Calculated properties

* Ru6GaSn (space group P-6m2): r2SCAN meta-GGA density of states N(E) averaged over approximately EF ± 0.2 eV 0.914 states/eV per atom, spin polarisation in the vicinity of the Fermi level -15.50 %, maximum spin magnetic moment on a single atom 0.748 Bohr magnetons
* GeCrTe3 (space group R-3), (0001) in-plane biaxial strain of +1%: PBE+D3(BJ) atomic volume 27 Å3/atom [measured: unstrained GeCrTe3 (R-3): volume 27.36 Å³/atom (270 K, diffraction)]
* NiAl (space group Pnma): PW91 atomic volume 12 Å3/atom [measured: NiAl (Pm-3m): volume 11.96 Å³/atom (diffraction)]
* SrCaHf2O6 (space group P4/mmm), at 8 GPa: HSE06@PBE calculated band gap 5.7 eV
* Cd2CuGeO4 (space group Cm), same cell size and shape as Mg2CuGeO4: DFT (PBEsol) (remark: doubtful: a control may not isolate what it is meant to, or may not be quite as described) density of states N(E) averaged over approximately EF ± 0.2 eV 0.102 states/eV per atom
* RbPb2PBr2 (space group P-6m2): r2SCAN meta-GGA lowest ω_opt(Γ) (< 0 if imaginary) 34.53 cm-1
* Ti4MoC5 (space group R-3m): GFN1-xTB (tight binding) bulk modulus B0 235 GPa
* GeSiN2O (space group Cc), uniaxial [010] strain of +1%: BLYP atomic volume 14 Å3/atom
* ordered Cd0.25Zn0.75Te (space group P-43m): SevenNet-0 (machine-learned potential) bulk modulus B0 41 GPa
* Co4HfZrGe4 (space group Cmmm): DFT (PBE) calculated band gap 0.0 eV
* HgCl (space group I4/mmm), (100) in-plane biaxial strain of -2%: HSE06@PBE calculated direct band gap 4.075 eV
* LuYTa2O8 (space group P2): SevenNet-l3i5 (machine-learned potential) (remark: without LO-TO splitting) maximum zone-center phonon frequency (no LO-TO splitting) 792 cm-1
* NiAs-type FeTe: DFT (PBE) spin polarisation in the vicinity of the Fermi level -39.82 %, maximum spin magnetic moment on a single atom 2.016 Bohr magnetons [measured: FeTe (P4/nmm): ordered moment 2 μB (for Fe)]
* ScInAl2Se6 (space group R3): MACE-MPA-0 (machine-learned potential) atomic volume 23 Å3/atom
* Au2P3 (space group C2/m), +3% uniaxial strain along [001]: r2SCAN meta-GGA E_strain 3.586 meV per atom, uniaxial normal stress (compression negative) 2.027 GPa
* CoNi7Al8 (space group Pmmm): EAM (force field) bulk modulus B0 162 GPa
* GeSiO4 (space group Cmmm): DFT (PBEsol) bulk modulus B0 262 GPa
* ordered GeS0.6Se0.4 (space group Imm2): MACE-MPA-0 (machine-learned potential) (remark: without LO-TO splitting) maximum zone-center phonon frequency (no LO-TO splitting) 218 cm-1
* ordered Ba0.5Sr0.5F2 (space group P4/mmm): DFT (PBE) a-axis lattice constant 4.270 angstrom, unit-cell parameter c 6.087 angstrom, mass density 4.503 g/cm3, average nearest-neighbor distance 2.592 angstrom
* ZrHf2SSe5 (space group P3m1), uniaxial [0001] strain of +1%, laterally clamped: rVV10 calculated band gap 0.3 eV
* Ag2BiAsO6 (space group R3), same cell size and shape as Ag2BiSbO6: MS2 (remark: doubtful) density of states N(E) averaged over approximately EF ± 0.2 eV 0.217 states/eV per atom
* W3Mo (space group R-3m), +2% biaxial strain in the (0001) plane: PW91 density of states N(E) averaged over approximately EF ± 0.2 eV 0.514 states/eV per atom, average band velocity magnitude at EF 7.547 10⁵ m/s
* GeSi5 (space group C2/m), uniaxial [010] strain of -4.5%: GFN1-xTB (tight binding) atomic volume 22 Å3/atom
* VC (space group Fm-3m), same cell size and shape as NbC: DFT-LDA (remark: without LO-TO splitting) maximum zone-center phonon frequency (no LO-TO splitting) 316 cm-1
* YAlN2 (space group C2): PET-OMat-S (machine-learned potential) (remark: without LO-TO splitting) maximum zone-center phonon frequency (no LO-TO splitting) 764 cm-1
* Sr2TiNbO6 (space group P4/mmm), uniaxial [001] strain of +0.8%: MACE-MPA-0 (machine-learned potential) E_strain 0.678 meV per atom, uniaxial normal stress (compression negative) 2.066 GPa
* Mg5STe4 (space group R3m): DFT-LDA calculated direct band gap 1.777 eV
* In6AlP5As2 (space group R3m), biaxially strained by +3% in the (0001) plane, cell otherwise fixed: DFT (PBEsol) average nearest-neighbor distance 2.564 angstrom, minimum first-shell distance around In 2.568 angstrom, longest In–neighbour distance in the first coordination sphere 2.659 angstrom
* Ge2C3 (space group R3m), -2.25% biaxial strain in the (0001) plane, other dimensions held: r2SCAN+rVV10 calculated band gap 0.0 eV
* perovskite TlCrO3: PBE+U net spin moment 0.0 μ_B/atom
* AgLiTa2O6 (space group Cmmm): RPBE directional harmonic mean hole mass ⟨1/mh*⟩⁻¹ 0.932 mₑ
* LiNbP2 (space group R-3m): PET-MAD-S 1.6 (machine-learned potential) (remark: without LO-TO splitting) maximum zone-center phonon frequency (no LO-TO splitting) 365 cm-1